Calculated properties

compound & space group & system & method & remark & result & experiment \\
\hline
cesium ruthenium oxide CsRu₂O₆ & Fd3̄m, cubic & - & MACE-MPA-0 (machine-learned potential) & without LO-TO splitting & highest Γ-point phonon frequency 595 1/cm & - \\
ordered Mo₀.₅W₀.₅S₂ & - & 2D slab, +1.5% biaxial strain in its plane & DFT (PBEsol) & - & strain-induced change in total energy 6.543 meV per atom; average in-plane stress (tensile positive) 2.538 N/m & - \\
EuSrO2 & P4/mmm & - & DFT (PBE) & - & calculated band-gap energy 0.00 eV & - \\
InGaSeTe & R3m, rhombohedral & - & PBE+D3(BJ) & - & formation energy -0.34 eV per atom & - \\
intermetallic WCo₂ & Fd3̄m, cubic & - & DFT (PBEsol) & - & magnetic moment 0.15 μB per atom & - \\
indium scandium zinc oxide InScZnO₄ & R3m, rhombohedral & +1.5% uniaxial strain along [1-100] & MACE-MPA-0+D3(BJ) (machine-learned potential) & - & V/N 12.9 A^3/atom & - \\
intermetallic IrAl₃ & Pm3̄m, cubic & - & revPBE & - & mean density of states in a window of roughly ±0.2 eV centred on E_F 0.268 states/eV per atom & - \\
scandium oxide & R3m, rhombohedral & - & DFT (PBEsol) & - & calculated band-gap energy 2.95 eV & Sc2O3 (Ia-3): band gap 6.0 eV (approximate) \\
Ge₁₁Si & Cm, monoclinic & - & mBJ & - & calculated band-gap energy 0.85 eV & - \\
cubic perovskite lanthanum aluminate & - & -1.5% uniaxial strain along [111] & DFT (PBE) & - & V/N 11.0 A^3/atom & unstrained LaAlO3 (Pm-3m): volume 11.08 Å³/atom (diffraction) \\
L10 NiFe & P4/mmm & +1.5% uniaxial strain along [001] & WC & - & calculated band-gap energy 0.00 eV & - \\
Si2SSe3 & C2 & - & PET-OMat-S (machine-learned potential) & - & B_0 19 GPa & - \\
Si₂GeO₆ & C2, monoclinic & +0.8% biaxial strain in the (001) plane & DFT (PBEsol) & - & V/N 13.2 A^3/atom & - \\
CuHfTiBi3 & Pmm2 & +6.75% shear strain between [001] and [100] & DFT (PBE) & - & mean density of states in a window of roughly ±0.2 eV centred on E_F 0.660 states/eV per atom & - \\
manganese(II) bromide & - & 2D slab & hybrid DFT (HSE06) & - & E_vac − E_CBM 3.15 eV & - \\
η-AuSn₄ & Ccce, orthorhombic & - & DFT (PBEsol) & doubtful: it includes the strain energy of another functional's geometry & formation energy -0.11 eV per atom & AuSn4 (η, Aea2): formation enthalpy -38.7 kJ/mol, or -0.0802 eV/atom (273 K) \\
ordered Cd₀.₅Zn₀.₅Se & P3m1, trigonal & - & DFT (PBEsol) & - & electron effective mass 0.07 mₑ & - \\
Re3P2S3 & P-62m & - & DFT (PBEsol) & - & formation energy 0.01 eV per atom & - \\
V6PtSi & Pm-3 & -1.5% biaxial strain in the (001) plane & DFT (PBE) & - & density ρ 8.296 g/cm3; nearest-neighbor distance averaged over all atoms 2.393 Å; shortest Si–neighbor distance in the first coordination shell 2.613 Å; maximum distance from Si to its first-shell neighbors 2.662 Å; lattice strain perpendicular to the (001) planes 1.183 % & - \\
Ga₄Al₄N₇As & Pm, monoclinic & +0.8% uniaxial strain along [100] & DFT (PBE) & - & a-axis length 5.735 Å; unit-cell edge length b 3.237 Å; cell parameter along the c axis 10.95 Å; density ρ 4.639 g/cm3; nearest-neighbor distance averaged over all atoms 1.962 Å; shortest N–neighbor distance in the first coordination shell 1.866 Å & - \\
Pt2CuAl & P4/mmm & - & DFT (r2SCAN) & - & mean density of states in a window of roughly ±0.2 eV centred on E_F 0.194 states/eV per atom; average band velocity magnitude at E_F 6.267 10⁵ m/s & - \\
CoPd2Si6 & P-3m1 & - & PET-OMat-S (machine-learned potential) & - & formation energy -0.30 eV per atom & - \\
geversite (platinum diantimonide) & - & - & DFT (PBE) & - & V/N 23.9 A^3/atom & volume 22.28 Å³/atom (diffraction) \\
rutile-type CaBr2 & P42/mnm & at 1 GPa & DFT (r2SCAN) & - & a-axis length 6.737 Å; cell parameter along the c axis 4.327 Å; density ρ 3.381 g/cm3; nearest-neighbor distance averaged over all atoms 2.870 Å; shortest Ca–neighbor distance in the first coordination shell 2.870 Å; maximum distance from Ca to its first-shell neighbors 2.875 Å & CaBr2 (orthorhombic, Pnnm) at ambient pressure: density 3.353 g/cm³ (298 K) \\
NiBrI & R3m & +2% biaxial strain in the (0001) plane, other dimensions held & DFT-LDA & - & maximum local spin moment 1.222 μ_B & - \\
MoReS₂Se₂ & P6̄m2, hexagonal & - & DFT (r2SCAN) & - & magnetic moment 0.13 μB per atom & - \\
TaNbC2 & P-6m2 & - & DFT (PBEsol) & - & lowest Γ-point phonon frequency excluding acoustic modes (imaginary reported as negative) 207.8 1/cm & - \\
calcium lead sulfide CaPbS₂ & P4/mmm, tetragonal & - & GLLB-SC & - & calculated minimum direct band gap 1.430 eV & - \\
Na6SbBi & P-6m2 & - & DFT-LDA & - & B_0 22 GPa & - \\
AlGaP2 & P-4m2 & - & PET-OMAD-S (machine-learned potential) & - & V/N 20.3 A^3/atom & - \\
BaCaSb4 & Pm & -2% biaxial strain in the (100) plane & PET-OMAD-S (machine-learned potential) & - & V/N 30.1 A^3/atom & - \\
Al₂Ge₄O₁₁ & P1̄, triclinic & +1% uniaxial strain along [010] & r2SCAN+D3(BJ) & - & maximum distance from O to its first-shell neighbors 1.946 Å; average strain perpendicular to the loading direction -0.280 % & - \\